1. Zn<sub>4</sub>P<sub>6</sub>N<sub>12</sub>S (space group I-43m): DFT-HSE06 calculated electronic band gap 5.8 eV
2. manganese cobalt silicide Mn<sub>2</sub>Co<sub>3</sub>Si (space group P6<sub>3</sub>/mmc), in the unit cell of Ti<sub>2</sub>Co<sub>3</sub>Si: DFT-r2SCAN transverse elastic wave velocity in the polycrystal 3.170 km/s, Debye temperature (elastic) 460.0 K
3. SSc4SeTe4 (space group Pm): OFR2 directionally averaged hole effective mass (harmonic mean) 0.288 mₑ
4. rubidium gold hydride Rb<sub>4</sub>AuH<sub>3</sub> (space group Fmmm): DFT-r2SCAN directionally averaged hole effective mass (harmonic mean) 0.644 mₑ
5. Cu2I4BrCl (space group Pm): DFT-HSE06 calculated smallest direct gap 2.031 eV
6. titanium ruthenium nickel silicide TiRuNiSi<sub>3</sub> (space group Pm): DFT-PBEsol density 6.257 g/cm^3, mean nearest-neighbour distance 2.372 Å, a 4.878 Å, b-axis length 3.718 Å, c-axis lattice parameter 8.680 Å, angle between the a and c axes of the conventional cell 100.2 °
7. magnesium cadmium mercury telluride Mg<sub>3</sub>Cd<sub>2</sub>HgTe<sub>6</sub> (space group Cm): M06-SX calculated smallest direct gap 1.957 eV
8. strontium cadmium antimonide SrCd<sub>2</sub>Sb<sub>2</sub> (space group P-3m1), in the unit cell of SrCd<sub>2</sub>As<sub>2</sub>: DFT-r2SCAN calculated electronic band gap 0.7 eV
9. ZnSc2SnO6 (space group R3): GW (G0W0@r2SCAN) calculated smallest direct gap 5.039 eV
10. cadmium tin oxide CdSnO<sub>3</sub> (space group R-3c), (0001)-plane biaxial strain: +1%: DD-r2SCANH lowest photon energy hν with α ≥ 10 μm⁻¹ 4.175 eV, R(589 nm) 11.11 %, n(589 nm) 2.000, imaginary part of the refractive index at 589 nm 0.000, n(193 nm) 2.145, imaginary part of the refractive index at 193 nm 0.411
11. CuVO3 (space group Im-3), -2% biaxial strain in the (001) plane: DFT-r2SCAN DOS near E<sub>F</sub> (about ±0.4 eV) 0.469 states/eV per atom, avg. in-plane stress (+ = tension) -10.50 GPa
12. barium titanium sulfide BaTiS<sub>4</sub> (space group C2/c), (100)-plane biaxial strain: -1%: DFT-HSE06 calculated electronic band gap 2.3 eV
13. lutetium iron gallium carbide Lu<sub>2</sub>FeGaC (space group P4/mmm): DFT-PBEsol DOS near E<sub>F</sub> (about ±0.2 eV) 0.583 states/eV per atom
14. C2H6Hg (space group P21/c), at 2 GPa: PBEsol+D3(BJ) V/N 8 Å^3/atom
15. W2MoCo3 (space group Pmm2): DFT-HSE06 (remark: doubtful: the k-mesh, or the interpolation on it, may be too coarse) DOS near E<sub>F</sub> (about ±0.2 eV) 0.613 states/eV per atom
16. Na2SnBrI3 (space group I4mm): DFT-HSE06 V/N 44 Å^3/atom
17. Ti2CoAl5 (space group P4/mmm): DFT-PBEsol V/N 15 Å^3/atom
18. Sn<sub>3</sub>Bi<sub>6</sub>Te<sub>11</sub>Se (space group Cm): rev-vdW-DF2 m<sub>e</sub>* 0.12 mₑ
19. sodium iron tin sulfide Na<sub>2</sub>FeSnS<sub>4</sub> (space group Fmm2): PET-OMat-S (machine-learned potential) V/N 25 Å^3/atom
20. BaSiS<sub>3</sub> (space group C2/m): GLLB-SC m<sub>e</sub>* 0.77 mₑ
21. RbFeO<sub>6</sub>I (space group P312), under an applied pressure of 5 GPa: DFT-PBEsol net spin moment 0.2 μB per atom
22. PbGe<sub>4</sub>SiN<sub>8</sub> (space group I-4), under uniaxial strain of -0.8% in the [001] direction: DFT-PBEsol calculated electronic band gap 1.1 eV
23. alpha-TiPt, under uniaxial strain of +3% in the [010] direction: WC V/N 15 Å^3/atom [lab value: unstrained TiPt (Pm-3m): volume 16.26 Å³/atom (diffraction)]
24. nickel germanide Ni<sub>2</sub>Ge (space group P6<sub>3</sub>/mmc), under uniaxial strain of +0.8% in the [11-20] direction: DFT-PBEsol DOS near E<sub>F</sub> (about ±0.2 eV) 0.606 states/eV per atom, ΔE vs. the undeformed cell 0.351 meV atom⁻¹, σ<sub>uniaxial</sub> (tensile > 0) 1.240 GPa